According to DFT (LDA), a Re atom occupying a Fe lattice site (6-fold site) in ferrosoferric oxide [I4₁/amd] (substitution level 1/12) (remark: doubtful) has a density of states within about 0.4 eV of the Fermi level of 1.035 states/eV per atom, a spin polarisation near the Fermi level of -37.62 %, a net spin moment of the cell of 41.33 μB and a largest spin moment on one atom of 3.603 μB.

At the DFT (LDA) level, a Ti atom occupying an In lattice site in chalcopyrite copper indium ditelluride (substitution level 1/10) (remark: doubtful: the moment doesn't fit the electron count, so bands are partly filled on this k-mesh) shows a theoretical widest gap near the Fermi level of 0.208 eV and a theoretical gap between filled and empty levels of 0.000 eV. As measured, undoped CuInTe2 (I-42d) has a band gap of 0.95 eV.

According to DFT-PBEsol, GeIn₂STe₂ [I4mm] has a volume of 25.8 Å³ per atom.

At the r2SCAN+D3(BJ) level, a Lu atom occupying a Ba lattice site in BaClH₅O₃ [P4/nmm] (substitution level 1/4) shows a substitution energy of 3.62 eV.

At the hybrid DFT (HSE06) level, a (1 1 0) slab of MnMoNbTa [F4̄3m] (6.6 Å thick layer) shows a magnetic moment of 0.63 μB per atom.

According to hybrid DFT (HSE06), Ca₅Ni₂S₁₂Sr₃ [R32] has an electron effective mass of 0.50 electron masses.

According to DFT-PBEsol, La₃Sn₄Y [Cm] has a formation energy of -0.83 eV per atom.

According to AM05, CoNiPt₄ [P4/mmm] has a theoretical band gap of 0.00 eV.